Computed values

Q: What does DSH give for cubic calcium metasilicate perovskite (Pm-3m) (under uniaxial strain of +1% in the [001] direction)?
A: The theoretical band gap is 7.21 eV.

Q: What does TASK give for lithium aluminum telluride (LiAlTe2) (P3m1)?
A: The theoretical band gap is 1.80 eV.

Q: What does r2SCANh+SOC give for In2Al3N5 (R3m)?
A: The theoretical band gap is 2.03 eV.

Task: estimate the r2SCAN meta-GGA result for In2Al2NP3 (Amm2) (-4.5% biaxial strain in the (001) plane, other dimensions held).
Answer: theoretical band gap 0.00 eV

Experimentally, unstrained WSe2 (2H, P63/mmc) has a band gap of 1.3 eV (time-resolved ARPES).
Task: estimate the HISS result for 2H-tungsten diselenide (P6_3/mmc) (under +2.4% shear between [11-20] and [1-100]).
Answer: theoretical band gap 1.59 eV

Experiment gives BeO (P63mc) a band gap of 10.6 eV.
Task: estimate the HSE06 hybrid DFT result for beryllia (BeO) (P4_2/mnm).
Answer: theoretical band gap 9.05 eV

Q: What does HSE06 hybrid DFT give for Sc2InGaN4 (Amm2) (under uniaxial strain of -1.2% in the [100] direction)?
A: The theoretical band gap is 2.56 eV.

Experiment gives unstrained Au (Fm-3m) a band gap of 0 eV (a metal, no gap).
Task: estimate the HSE06 hybrid DFT result for fcc gold (under uniaxial strain of +2% in the [110] direction).
Answer: theoretical band gap 0.00 eV

Q: What does GGA-PBEsol give for Hf2Ru (P4/mmm)?
A: The theoretical band gap is 0.00 eV.

Q: What does HSE06 hybrid DFT give for TaNb2Ti2Mo (Cmmm)?
A: The theoretical band gap is 0.00 eV.

Task: estimate the WC result for Mg3Zn5S5Te3 (P3m1).
Answer: theoretical band gap 0.33 eV

Task: estimate the HISS result for Ag2CdGeSe4 (I-42m) (keeping the Ag2CdSnSe4 lattice).
Answer: theoretical band gap 1.13 eV

Task: estimate the WC result for Ta5Re (P4/mmm).
Answer: theoretical band gap 0.00 eV

Task: estimate the HSE12 result for Mg2Zr2Hg (I4/mmm).
Answer: theoretical band gap 0.00 eV

Task: estimate the TPSSh result for Ga2AlPAs2 (P3m1).
Answer: theoretical band gap 1.80 eV

Q: What does TASK give for MoSiGe (P3212) (remark: doubtful: the gap is so narrow that the bands may be crossed or inverted)?
A: The theoretical band gap is 0.14 eV.